Calculated properties

## GaSe (No. 225)
HSE06+D3(BJ) results
DOS within ~0.2 eV of EF: 0.370 states/eV per atom
average Fermi velocity: 10.74 10⁵ m/s

## Ru4CuAl5 (No. 187)
DFT (PBEsol) results
second-order elastic constant C33: 335.5 GPa
second-order elastic constant C44: 109.9 GPa
isotropic Poisson ratio (VRH): 0.267
polycrystalline P-wave velocity: 6.565 km s⁻¹
polycrystalline transverse sound velocity: 3.700 km s⁻¹
Debye temperature from elastic constants: 512.0 K

## NiCo5 (P2/m), on the lattice of NiCu5
EAM (force field) results
remark: without LO-TO splitting
highest Γ-point phonon frequency: 285 1/cm

## trigonal BaSi2 (P-3m1), +2.4% uniaxial strain along [0001]
OFR2 results
V/N: 25 A^3/atom
measured: unstrained BaSi2 (P-3m1): volume = 25.20 Å³/atom (diffraction)

## La2FeSn (R3m)
r2SCAN meta-GGA results
remark: not the ground state
magnetic moment: 0.5 Bohr magnetons per atom

## GeAs (I4mm)
HSE06 hybrid DFT results
V/N: 20 A^3/atom

## Ti3AlN2 MAX phase
r²SCAN+D3(BJ) results
V/N: 12 A^3/atom

## MgHfRuPt (F-43m)
DFT (PBEsol) results
remark: without LO-TO splitting
highest Γ-point phonon frequency: 302 1/cm

## CsTlO2 (No. 160)
DFT (PBEsol) results
conduction-band effective mass: 0.30 m_0

## Ti2ZnPb (No. 123), at the lattice parameters of Ti2ZnGa
DFT-LDA results
softest optical mode frequency at q = 0 (negative if unstable): 163.6 1/cm

## YLaAgCu (No. 216)
DFT (PBEsol) results
V/N: 23 A^3/atom

## AgAlS2 (No. 156)
HSE06 hybrid DFT results
theoretical Eg^dir: 2.963 eV
measured: AgAlS2 (I-42d): band gap = 3.19 eV (single crystal, 300 K, thermoreflectance)